First-principles data

We ran GGA-PBEsol on Cu2ZnSiO4 (C2/m, No. 12) and found that its bulk elastic modulus is 162 GPa.
Experiment gives Ag0.5Ga0.5Ge0.5Se2 (alloy, I-42d) a band gap of 2.01 eV (UV-Vis diffuse reflectance). When AgGaGeSe4 (I-4, No. 82) is calculated with HSE, the calculated largest eigenvalue gap in the neighborhood of the Fermi level is 2.191 eV and the calculated E_LUMO − E_HOMO is 2.191 eV.
We ran HSE06+D3 on VTe2H (R3m, No. 160) (remark: doubtful) and found that its hole conductivity effective mass (directional harmonic mean) is 0.434 mₑ.
We ran r²SCAN on a ScBiSe3(010) slab (P2_1/m, No. 11) (5.9 Å slab) and found that its surface formation energy is 0.7 J/m^2.
In experiments on MnN (theta-MnN, tetragonally distorted NaCl type, I4/mmm), the ordered moment is 3.3 μB (for Mn, 300 K, neutron powder diffraction). We ran HSE on tetragonal MnN and found that its density of states N(E) averaged over approximately E_F ± 0.4 eV is 0.211 states/eV per atom and its maximum spin magnetic moment on a single atom is 3.744 μ_B.
We ran PBEsol+SOC on a PuNiC2(010) slab (Amm2, No. 38) (4.5 Å slab) and found that its density of states N(E) averaged over approximately E_F ± 0.2 eV is 1.680 states/eV per atom, its maximum spin magnetic moment on a single atom is 4.628 μ_B and its maximum absolute m_orb over all atomic sites is 2.530 μ_B.
We ran r²SCAN on Nb_{i} (q = 0) in NbMoN (P3m1, No. 156) (supercell of 27 atoms) and found that its greatest distance moved by any host atom is 1.920 Å.
We ran rVV10 on S_{i} (q = 0) in NbW3S7Se (Cm, No. 8) (supercell of 24 atoms) (remark: doubtful: the cells may differ in a second way, such as a distortion that only some of them made, so their differences needn't come from the stated change) and found that its density of states N(E) averaged over approximately E_F ± 0.4 eV is 0.257 states/eV per atom.
As measured, LiI (Fm-3m) has an ionisation energy of 7.3 eV (photoemission threshold). When a LiI(110) slab (Fm-3m, No. 225) (10.5 Å slab) is calculated with HSE, the ionization energy is 6.4 eV.
When an Ag3ZnAl6(10-10) slab (P-3m1, No. 164) (5.1 Å slab) is calculated with r²SCAN, the density of states N(E) averaged over approximately E_F ± 0.2 eV is 0.322 states/eV per atom.
When Ag substituting for Ge in beta-Ge3N4 (P63/m) (8.33% Ag) is calculated with GGA-PBEsol, the calculated largest eigenvalue gap in the neighborhood of the Fermi level is 1.134 eV and the calculated E_LUMO − E_HOMO is 0.000 eV.
When Cu_{i} (q = 0) in Cu2ZnI4 (P-42m, No. 111) (supercell of 28 atoms) is calculated with GGA-PBEsol, the total spin moment m_s of the cell is 0.926 μ_B and the maximum spin magnetic moment on a single atom is 0.124 μ_B.
When a Ti6NO(10-10) slab (P-31c, No. 163) (8.9 Å slab) is calculated with r²SCAN, the electron work function is 3.2 eV.
We ran r²SCAN on InSbTe2 (R3m) and found that its calculated E_g^dir is 0.437 eV.
We ran GGA-PBEsol on Y_{Sc} (q = 0) (site 2 of 2) in YSc7N8 (Fm-3m, No. 225) (supercell of 32 atoms) and found that its calculated E_LUMO − E_HOMO is 0.000 eV.
When La2Ni2GeAs (P-6m2) is calculated with GGA-PBEsol, the density of states N(E) averaged over approximately E_F ± 0.4 eV is 0.712 states/eV per atom.
When V_{Sr} (q = 0) in SrB2PbO6 (R-3, No. 148) (supercell of 40 atoms) is calculated with GGA-PBEsol, the total spin moment m_s of the cell is 2 μ_B and the maximum spin magnetic moment on a single atom is 0.111 μ_B.
We ran r²SCAN on Sb_{Sn} in A15 V3Sn (1/8 substitution) and found that its length of lattice vector a is 4.932 Å, its ⟨d⟩ from the doped site to its 12 NNs is 2.746 Å and its change in average atomic volume is -0.206 %.
When Hf_{Sc} (3-fold site) in Sc3C2Sb (P6_3/mmc, No. 194) (1/18 substitution) is calculated with HSE (remark: doubtful: the cells may differ in a second way, such as a distortion that only some of them made, so their differences needn't come from the stated change), the ΔE_sub is -1.5 eV.
We ran r²SCAN on ordered Sn0.6Ge0.4 (Imma, No. 74) and found that its heat of formation is 0.1 eV atom⁻¹.
We ran r²SCAN on a Sc2ZrN3(001) slab (Immm, No. 71) (4.8 Å slab) and found that its density of states N(E) averaged over approximately E_F ± 0.2 eV is 0.348 states/eV per atom.
When ordered In0.4Al0.6Sb (I-4m2, No. 119) is calculated with GGA-PBEsol, the transverse elastic wave velocity in the polycrystal is 2.277 km/s and the Debye temperature (elastic) is 239.9 K.
When Fe2Ru4InGa (P4/mmm) is calculated with MACE-MPA-0 (machine-learned potential), the average volume per atom is 14 Å³/atom.
When a CuPt-ordered In0.5Ga0.5Sb(11-20) slab (4.5 Å slab) is calculated with GGA-PBEsol, the E_vac − E_CBM is 3.9 eV.